DFT results

| crystal | symmetry | method | result | lab value |
|---|---|---|---|---|
| triclinic CaCO3 | No. 2 | DFT (r2SCAN) | highest vibration at Γ, without the longitudinal shift 1486 cm⁻¹; strongest Raman line between 120 and 400 cm⁻¹ 173 cm⁻¹; scattering efficiency of the strongest Raman line between 120 and 400 cm⁻¹ 26.6 10⁻⁹ per cm and steradian; scattering efficiency of all the Raman lines between 120 and 400 cm⁻¹, longitudinal ones aside 85.8 10⁻⁹ per cm and steradian; share of the strongest Raman line between 120 and 400 cm⁻¹ in the spectrum's area 19 % | CaCO3 (Pnma): highest zone-centre phonon 1575 cm⁻¹ (298 K, Raman spectroscopy) |
| hexagonal NbH2 | No. 186 | DFT (r2SCAN) | highest vibration at Γ, without the longitudinal shift 1453 cm⁻¹; lowest optical vibration 117 cm⁻¹; frequency of H in step with its own copies 1205 cm⁻¹ | - |
| tetragonal VCrH4 | No. 123 | DFT (r2SCAN) | highest vibration at Γ, without the longitudinal shift 1353 cm⁻¹; lowest optical vibration 235 cm⁻¹; frequency of H in step with its own copies 1189 cm⁻¹ | - |
| AlPS4 | P-42c | r²SCAN+rVV10 | highest vibration at Γ, without the longitudinal shift 597 cm⁻¹; strongest Raman line between 120 and 400 cm⁻¹ 145 cm⁻¹; scattering efficiency of the strongest Raman line between 120 and 400 cm⁻¹ 502.4 10⁻⁹ per cm and steradian; scattering efficiency of all the Raman lines between 120 and 400 cm⁻¹, longitudinal ones aside 1226.0 10⁻⁹ per cm and steradian; share of the strongest Raman line between 120 and 400 cm⁻¹ in the spectrum's area 21 % | - |
| tetragonal Lu5Y2Pd4Ag2 | No. 139 | DFT (r2SCAN) | highest vibration at Γ, without the longitudinal shift 146 cm⁻¹; lowest optical vibration 26 cm⁻¹; frequency of Y in step with its own copies 102 cm⁻¹ | - |
| KInCl3 | R-3 | r²SCAN+rVV10 | highest vibration at Γ, without the longitudinal shift 298 cm⁻¹; strongest Raman line between 120 and 400 cm⁻¹ 173 cm⁻¹; scattering efficiency of the strongest Raman line between 120 and 400 cm⁻¹ 242.3 10⁻⁹ per cm and steradian; scattering efficiency of all the Raman lines between 120 and 400 cm⁻¹, longitudinal ones aside 641.0 10⁻⁹ per cm and steradian; share of the strongest Raman line between 120 and 400 cm⁻¹ in the area of all above 50 cm⁻¹, longitudinal ones aside 26 % | - |
| Hg2MoO4 | C2/c | DFT (r2SCAN) | highest vibration at Γ, without the longitudinal shift 905 cm⁻¹; scattering efficiency of the strongest Raman line between 120 and 400 cm⁻¹ 292.6 10⁻⁹ per cm and steradian; scattering efficiency of all the Raman lines between 120 and 400 cm⁻¹, longitudinal ones aside 1341.8 10⁻⁹ per cm and steradian; share of the strongest Raman line between 120 and 400 cm⁻¹ in the spectrum's area 12 % | - |
| trigonal NaLiNb2O6 | No. 163 | DFT (r2SCAN) | highest vibration at Γ, without the longitudinal shift 827 cm⁻¹; strongest Raman line between 120 and 400 cm⁻¹ 272 cm⁻¹; scattering efficiency of the strongest Raman line between 120 and 400 cm⁻¹ 89.5 10⁻⁹ per cm and steradian; scattering efficiency of all the Raman lines between 120 and 400 cm⁻¹, longitudinal ones aside 314.0 10⁻⁹ per cm and steradian; share of the strongest Raman line between 120 and 400 cm⁻¹ in the spectrum's area 9 % | - |